When ordered Mo0.5W0.5TiSi2 [#25] is calculated with HISS, the calculated band gap Eg is 0.00 eV.
We ran PET-MAD-S 1.6 (machine-learned potential) on ordered In0.5Al0.5P0.5As0.5 [#156] (under 1 GPa) and found that its isotropic average of the lattice thermal conductivity tensor at 300 K is 34.84 W/m-K, its phonon thermal conductivity κph in the plane normal to c at 300 K is 37.35 W/m-K, its c-axis component of the lattice thermal conductivity tensor at 300 K is 29.82 W/m-K and its isotopically pure lattice thermal conductivity κ_pure at 300 K, averaged over x, y and z is 34.93 W/m-K.
We ran PBEsol on Zr3Al [#59] and found that its electron-phonon resistivity at 300 K is 99.2 micro-ohm cm. When Zr3Al (Pm-3m) is measured, the resistivity is 93 μΩ cm (293 K).
When InCu2Sn4 [R-3m] is calculated with HSE06 (remark: without LO-TO splitting), the highest Γ-point phonon frequency is 151 cm-1.
When AlNbO4 (aluminum niobate) [#13] ((100)-plane biaxial strain: -1%) is calculated with HSE06, the calculated minimum direct band gap is 4.964 eV.
We ran r2SCAN on Ca4PBr5 [#12] and found that its conduction-band effective mass is 0.55 m_e.
We ran HSE06 on HfZr2MoN4 [#10] and found that its calculated band gap Eg is 0.00 eV.
When Sn4SiGe3 [Cm] (-0.5% uniaxial strain along [001]) is calculated with r2SCAN, the a-axis lattice constant is 16.02 Å, the lattice constant b is 4.306 Å, the unit cell dimension c is 7.395 Å, the density is 5.292 g cm⁻³, the nearest-neighbor distance averaged over all atoms is 2.537 Å and the shortest Sn nearest-neighbour distance is 2.608 Å.
When AgAl2B6 [#191] is calculated with TM, the density of electronic states g(E) within roughly 0.2 eV on either side of the Fermi level is 0.191 states/eV per atom.
We ran MACE-MPA-0 (machine-learned potential) on RuCd2 [#123] and found that its lowest zone-centre optic mode frequency (negative when imaginary) is 73.37 cm-1.
We ran r2SCAN on Sr2In2O2Te3 [C2/m] and found that its lowest zone-centre optic mode frequency (negative when imaginary) is 34.55 cm-1.
We ran PBEsol on Sb2O2Se [#139] (remark: without LO-TO splitting) and found that its highest Γ-point phonon frequency is 424 cm-1.
We ran SevenNet-0+D3(BJ) (machine-learned potential) on Ti3SeO5 [#157] and found that its heat of formation is -2.60 eV per atom.
When KGaSe2 [#15] ((001)-plane biaxial strain: +1.6%) is calculated with LDA, the ΔE vs. the undeformed cell is 1.618 meV/atom and the average in-plane stress (σxx + σyy)/2 (tensile > 0) is 0.553 GPa.
When KTlS5 [Cm] is calculated with LDA, the lowest zone-centre optic mode frequency (negative when imaginary) is 45.06 cm-1.
We ran HSE06 on BaMgLi2V2O8 [#147] and found that its average volume per atom is 12.1 A^3/atom.
We ran vdW-DF on InHfF5 [Imm2] and found that its hole effective mass (harmonic mean over directions) is 1.284 m_e.
We ran r²SCAN+D3(BJ) on H3BOF4 [#2] (under 1.5 GPa) and found that its average volume per atom is 8.2 A^3/atom. In experiments on H3BOF4 (P-1) at ambient pressure, the volume is 9.84 Å³/atom (diffraction).
When Hf3ZrGa2C2 [P3m1] is calculated with SCAN (remark: doubtful: it includes the strain energy of another functional's geometry), the heat of formation is -0.85 eV per atom.
We ran PBEsol on Al4BAs5 [#160] (remark: without LO-TO splitting) and found that its highest Γ-point phonon frequency is 624 cm-1.
When B1 titanium carbide (uniaxially strained by +0.5% along [110]) is calculated with r2SCAN, the calculated band gap Eg is 0.00 eV.
When chalcopyrite magnesium germanium arsenide is calculated with HSE06, the a-axis lattice constant is 5.967 Å, the unit cell dimension c is 11.11 Å, the density is 4.144 g cm⁻³, the nearest-neighbor distance averaged over all atoms is 2.483 Å and the Mg–neighbour distance averaged over the 4 closest atoms is 2.620 Å.
We ran r2SCAN on NaAg2ScCl6 [R-3] (+2% uniaxial strain along [1-100]) and found that its static dielectric constant κ is 10.1.
We ran PBEsol on ordered K2S0.5Se0.5 [#166] and found that its conduction-band effective mass is 0.33 m_e.
We ran HSE06 on Na3HgF6 [R3] and found that its average volume per atom is 14.7 A^3/atom.
We ran LDA on TiIr2Ga [I4/mmm] and found that its average volume per atom is 13.8 A^3/atom.
We ran LDA on FePSe [#31] and found that its average volume per atom is 14.1 A^3/atom.
We ran r2SCAN on W4C3 [Cmmm] and found that its average volume per atom is 11.2 A^3/atom.
When Mg2ScCu [#99] is calculated with r2SCAN, the density of electronic states g(E) within roughly 0.2 eV on either side of the Fermi level is 0.501 states/eV per atom, the free-carrier plasma energy averaged over all directions is 5.580 eV, the in-plane Drude plasma frequency is 5.657 eV, the ħω_p,c is 5.423 eV, the bulk resistivity × MFP, directional mean is 11.53 10⁻¹⁶ Ω m² and the in-plane ρ0 × λ (⊥ c) is 11.44 10⁻¹⁶ Ω m².
When VTe2 (vanadium ditelluride) [#160] is calculated with PBEsol+SOC, the density of electronic states g(E) within roughly 0.2 eV on either side of the Fermi level is 0.460 states/eV per atom, the maximum local spin moment is 0.904 Bohr magnetons and the maximum absolute local orbital moment is 0.003 Bohr magnetons.
We ran optB88-vdW on Co2FeAl [Fm-3m] (-0.75% uniaxial strain along [111]) and found that its density of electronic states g(E) within roughly 0.2 eV on either side of the Fermi level is 0.292 states/eV per atom, its mean carrier speed at the Fermi energy is 5.834 10⁵ m/s, its spin polarization around the Fermi energy is 46.26 %, its maximum local spin moment is 2.689 Bohr magnetons, its ΔE vs. the undeformed cell is 0.688 meV/atom and its tension-positive uniaxial stress is -2.537 GPa. Experiment gives CoFe0.5Al0.5 (Pm-3m) an ordered moment of 2.68 μB (film, 10 nm, for Fe, 300 K, XMCD sum rules).
We ran r²SCAN+SOC on TiTaW6 [Amm2] and found that its heat of formation is -0.06 eV per atom.